Simulation summary

We ran r2SCAN on ordered Ta0.1Nb0.9 in P4/mmm (+2% (001) biaxial strain) and found that its mean in-plane stress, positive in tension is 3.982 GPa.
When In2 Pu1 in P6/mmm is calculated with HSE06 (remark: not the ground state; doubtful: it relaxed to a cell whose proportions differ from the given one's by over 8%), the calculated band gap is 0.00 eV.
When Mg1 Pd4 Ti1 in Cmmm is calculated with MS-PBEl, the formation energy is -0.56 eV/atom.
When Ni2Cu3 in Immm is calculated with MVS, the magnetic moment is 0.24 μB/atom.
When lonsdaleite Si (-3.6% (11-20) biaxial strain, out-of-plane dimension fixed) is calculated with HSEsol, the calculated band gap is 0.18 eV. As measured, unstrained Si (4-layer polytype, P63/mmc) has a band gap of 1.2 eV (optical transmission).
We ran r2SCAN on Ga2 In1 Se4 in P-42m (-1.2% (100) biaxial strain) and found that its lattice constant c is 6.096 Å, its density is 4.871 g/cm³, its mean distance to the nearest neighbour is 2.500 Å, its shortest distance from Se to its first shell of neighbours is 2.467 Å and its longest distance from Se to its first shell of neighbours is 2.677 Å.
When CdAl2O4 in Imma (+4.5% biaxial strain in the (001) plane) is calculated with MACE-MPA-0 (machine-learned potential), the volume is 11.4 Å³/atom.
When Ag8 Pb1 in I4/mmm is calculated with PBEsol, the volume is 17.8 Å³/atom.
We ran RPA@r2SCAN on In1 Ni1 Sn1 in R3m and found that its formation energy is 0.08 eV/atom.
When Mo1 Ru8 in I4/mmm is calculated with HSE03, the density of states within about 0.2 eV of the Fermi level is 0.900 states/eV per atom.
When Ag1 Ir1 La1 in Imma (using the LaIrCu cell parameters) is calculated with r2SCAN+SOC, the density of states within about 0.2 eV of the Fermi level is 0.414 states/eV per atom.
When Nb2TiN3 in Immm (-3% biaxial strain in the (100) plane) is calculated with r2SCAN+D3(BJ), the density of states within about 0.2 eV of the Fermi level is 0.416 states/eV per atom, the energy relative to the unstrained cell is 36.52 meV/atom and the mean in-plane stress, positive in tension is -19.83 GPa.
We ran PET-OMAD-S (machine-learned potential) on Lu3In3Se2S4 in P1 and found that its volume is 24.3 Å³/atom.
When Hg4Sn4S2Te5Se in P2/m is calculated with r2SCAN, the formation energy is -0.15 eV/atom.
We ran SevenNet-l3i5 (machine-learned potential) on Ni4 Sb1 Sn3 in Pmm2 and found that its volume is 17.4 Å³/atom.
We ran PBEsol+DMFT on Hf1 Mn2 Ni9 in P4/mmm (-1.5% uniaxial strain parallel to [100]) and found that its largest lasting moment of a d shell in the paramagnet is 3.510 μB and its largest instantaneous moment of a d shell is 3.676 μB.